With PET-OMAD-S (machine-learned potential), we obtain for HfTiC2 (Pmmn) a heat of formation of -0.9 eV atom⁻¹. Calculations on a sheet of Bi2Te2S (R-3m) (1 layer) with PBE+D3 yield a calculated direct gap E_g,dir of 1.233 eV. Experiment gives bulk Bi2Te2S (R-3m) a band gap of 0.22 eV (polycrystal, from the Seebeck coefficient against temperature). Calculations on the (111) face of bcc tantalum (13.3 Å slab) with r2SCAN yield a density of states N(E) averaged over approximately E_F ± 0.2 eV of 1.248 states/eV per atom. With PBE, we obtain for N incorporated on the C sublattice in NbTiC2 (#166) (substituted fraction x = 1/14) a ΔE_sub of -1.3 eV. Calculations on a neutral Zn-on-Pt antisite in L12 Pt3Zn (Pm-3m) (32-atom cell) with PBE yield a density of states N(E) averaged over approximately E_F ± 0.4 eV of 0.710 states/eV per atom. Calculations on the (001) face of CuBa2O3 (#71) (19.4 Å slab) with PBE+D3(BJ) (remark: doubtful) yield a density of states N(E) averaged over approximately E_F ± 0.2 eV of 0.112 states/eV per atom. With PBE, we obtain for the (001) face of ε-FeSi-type nickel monosilicide (8.9 Å slab) (remark: doubtful: it includes the strain energy of another functional's geometry) a surface energy per unit area of 0.8 J/m^2. With PBE, we obtain for InAs (indium arsenide) (#36) an average volume per atom of 29 Å3/atom. Experimentally, InAs (F-43m) has a volume of 27.79 Å³/atom (diffraction). With PET-OMat-S (machine-learned potential), we obtain for Cr4CuMgSe8 (#216) a transverse sound velocity v_t of the polycrystalline aggregate of 2.214 km s⁻¹ and a Debye temperature from elastic constants of 267.2 K. With PBEsol, we obtain for the (010) face of MoWTaP3 (#38) (6.5 Å slab) a calculated electronic band gap of 0.0 eV. With PBEsol+U, we obtain for GaFeO3 (R32) (remark: not the ground state) a maximum atom-resolved spin moment of 4.242 Bohr magnetons. In the lab, GaFeO3 (Pc2_1n, Pna21) shows an ordered moment of 3.9 μB (for Fe, Fe1 site). With PBEsol, we obtain for Mn substituting for Mg (next to 2 Se and 2 Te) in Mg3SeTe2 (I-4m2) (6.67% Mn) a total spin magnetic moment of the cell of 5.001 Bohr magnetons and a maximum atom-resolved spin moment of 4.203 Bohr magnetons. Calculations on the (100) face of ordered PdGe0.5Si0.5 (#31) (5.2 Å slab) with PBE yield a work function Φ of 4.5 eV. With PET-OMat-S (machine-learned potential), we obtain for the (100) face of AlGa2As3 (#44) (4.0 Å slab) a surface energy per unit area of 0.5 J/m^2. With PBE, we obtain for a 2D sheet of ZrHf2SeS5 an electron affinity (EA) of 5.3 eV. Calculations on the (001) surface of rock-salt RbCl (Fm-3m) (16.3 Å film) with vdW-DF-cx yield an electron affinity (EA) of 0.6 eV. Experiment gives RbCl (Fm-3m) an electron affinity of 0.5 eV (film, photoelectric yield with synchrotron radiation).